First-principles data

## Ta3Pt3Ge2Si (space group No. 174)
LDA (VWN) results
computed band gap: 0.00 eV

## GeHf2O6 (space group No. 21), +2% biaxial strain in the (100) plane
r2SCAN meta-GGA results
computed band gap: 4.73 eV

## YSc2AlN4 (space group Pmmm)
WC results
computed band gap: 0.16 eV

## MgCdZn2O4 (space group No. 156)
DFT (PBE) results
computed band gap: 0.44 eV

## kyawthuite (bismuth antimonate), +1% biaxial strain in the (001) plane
HSE06@PBE results
remark: doubtful: the k-points may have missed a band edge, or a crossing of bands
computed band gap: 4.12 eV

## CdTiPAs (space group R3m)
r2SCAN meta-GGA results
computed band gap: 0.65 eV

## CdZnSSe (space group No. 160)
mBJ results
computed band gap: 2.73 eV
experiment: Cd0.5Zn0.5S0.5Se0.5 (wurtzite, P63mc): band gap = 2.43 eV (film, 300 K, optical transmission)

## HInO2 (space group No. 31)
HSE06@PBE results
computed band gap: 3.79 eV
experiment: optical gap = 3.7 eV (at an unstated temperature, by diffuse reflectance, on a powder)

## titanium dioxide (space group No. 137)
WC results
computed band gap: 2.48 eV
experiment: TiO2 (phase not stated): band gap = 3.1 eV (approximate)

## Pb5Sn2S5Se2 (space group No. 160), -1.5% biaxial strain in the (10-10) plane
DFT (PBE) results
computed band gap: 0.00 eV

## CuAl (space group No. 123), on the lattice of TiAl
DFT (PBEsol) results
computed band gap: 0.00 eV
experiment: unstrained CuAl (C2/m): band gap = 0 eV (metallic, no gap)

## Ti3C2 MXene (space group No. 194)
LDA (VWN) results
computed band gap: 0.00 eV

## ZrNbN2 (space group No. 123)
r2SCAN meta-GGA results
computed band gap: 0.00 eV

## InGaSe3 (space group No. 155)
DFT (PBEsol) results
computed band gap: 0.00 eV

## 2H-gallium antimonide, -1.5% uniaxial strain along [0001], other dimensions held
DFT (PBE) results
computed band gap: 0.00 eV
experiment: GaSb (P63mc): band gap = 0.84 eV (nanostructure, monochromated valence EELS onset)

## BaNb2Bi2O11 (space group No. 166)
HSE06 hybrid DFT results
computed band gap: 2.16 eV

## Ba2Si3Ge (space group No. 44), +3% uniaxial strain along [010], other dimensions held
r2SCAN meta-GGA results
computed band gap: 0.00 eV

## HZO (space group No. 65), +6.75% shear strain between [100] and [010]
HSE06@PBE results
computed band gap: 5.55 eV

## SiGe (space group Imm2)
HSE06 hybrid DFT results
computed band gap: 0.99 eV
experiment: Si0.5Ge0.5 (alloy, amorphous): optical gap = 1.45 eV (film, hydrogenated a-Si,Ge:H, about 50 at.% Ge, glow discharge, Tauc plot)

## RbV2O5 (space group No. 59)
LAK results
computed band gap: 0.57 eV

## GeC5 (space group P3m1)
GW (G₀W₀@PBE) results
computed band gap: 1.91 eV

## LiNbF3 (space group No. 148)
DFT (PBEsol) results
remark: doubtful: the gap is so narrow that the bands may be crossed or inverted
computed band gap: 0.12 eV

## ZnSnO2 (space group No. 129)
HSE06 hybrid DFT results
computed band gap: 2.00 eV

## Hf5C2N3 (space group R-3m)
r2SCAN meta-GGA results
computed band gap: 0.00 eV

## β-diniobium nitride (space group No. 162), +2.4% biaxial strain in the (0001) plane, other dimensions held
vdW-DF-cx results
computed band gap: 0.00 eV
experiment: unstrained Nb2N (phase not stated): band gap = 0 eV (a metal, no gap)

## ZrPtS2Se2 (space group Pm)
GW (G₀W₀@PBE) results
computed band gap: 0.91 eV

## Li2TiMoO6 (space group No. 146)
HSE06 hybrid DFT results
computed band gap: 4.58 eV

## Cd3S2Te (space group No. 164)
HSE03 results
computed band gap: 0.00 eV

## cadmium telluride, +1% biaxial strain in the (111) plane
B3LYP results
computed band gap: 1.56 eV
experiment: unstrained CdTe (zinc blende, F-43m): band gap = 1.5 eV

## Cd7ZnSe8 (space group No. 156)
HSE06@PBE results
computed band gap: 1.39 eV

## Ba2YTaO6 (space group Fm-3m)
GW (G₀W₀@PBE) results
computed band gap: 4.80 eV
experiment: band gap = 4.6 eV (powder, diffuse reflectance)

## β-GaS (space group P63/mmc)
HSE06 hybrid DFT results
computed band gap: 2.27 eV
experiment: band gap = 2.5 eV